First-principles data

| formula | space group | case | method | result | experiment |
|---|---|---|---|---|---|
| K4InBrCl4 | #8 | biaxially strained by +1.2% in the (001) plane | r2SCAN | lattice parameter a 14.41 Å; b lattice parameter 6.451 Å; cell parameter along the c axis 10.13 Å; density 2.493 g/cc; mean distance to the closest neighbouring atom 3.146 Å; minimum first-shell distance around In 3.187 Å | - |
| ordered Zn0.25Hg0.75Te | #215 | - | HSE06 | formation energy from the elements -0.4 eV/atom | - |
| MgMnMo2O8 | P2 | - | PBEsol | mean atomic volume 11 A^3/atom | - |
| ordered Sn0.4Ge0.6Se | #71 | +3% equibiaxial strain in (001), other strain components zero | HSE06 | computed band gap E_g 0.0 eV | Sn0.4Ge0.6Se (Pnma): band gap = 1.05 eV (nanostructure, diffuse reflectance) |
| Nb5S2 | I4/mmm | - | r2SCAN+D3(BJ) | mean atomic volume 17 A^3/atom | - |
| Ba2PH | #129 | - | PET-OMat-S (machine-learned potential) | mean atomic volume 28 A^3/atom | - |
| Ti2Au2AlTl | #115 | - | HSE06 | second-order elastic constant C33 170.2 GPa; second-order elastic constant C44 61.47 GPa; Poisson's ratio from the Hill-averaged bulk and shear moduli 0.323; polycrystalline longitudinal sound velocity 4.348 km s⁻¹; transverse elastic wave velocity in the polycrystal 2.221 km s⁻¹; Debye temperature from elastic wave velocities 273.9 K | - |
| Ti6CSe2 | C2/m | - | SevenNet-l3i5 (machine-learned potential) | formation energy from the elements -0.8 eV/atom | - |